Calculated properties

compound & symmetry & method & result & experimental value \\
\hline
MoN2Ti & Imm2 & r2SCAN meta-GGA & theoretical band-gap energy 0.00 eV & - \\
LiZnN & F-43m & r2SCAN+rVV10 & volume per atom 9.5 A^3/atom & volume = 9.67 Å³/atom (diffraction) \\